Computed values

compound; space group; system; theory; volume [Å³/atom]; measured
face-centered cubic hafnium; -; -; SCAN; 22; Hf (P63/mmc): volume 22.38 Å³/atom (diffraction)
AlB2-type vanadium diboride; #191; under 10 GPa pressure; DFT (PBEsol); 7; VB2 (P6/mmm) at ambient pressure: volume 7.93 Å³/atom (295 K, diffraction)
cubic lanthanum dihydride; -; -; r2SCAN meta-GGA; 15; volume 15.09 Å³/atom (diffraction)
cubic boron arsenide; -; -; PET-OMat-S (machine-learned potential); 14; volume 13.63 Å³/atom (diffraction)
trigonal AgAu3; #164; -; AM05; 17; -
trigonal CaBe2Sb2; #164; -; DFT (PBEsol); 22; -
rutile-type silicon dioxide; -; +2% axial strain in the [110] direction; DFT (PBEsol); 8; unstrained SiO2 (P42/mnm): volume 7.75 Å³/atom (diffraction)
tetragonal Nb2CN; #123; -; r2SCAN meta-GGA; 11; -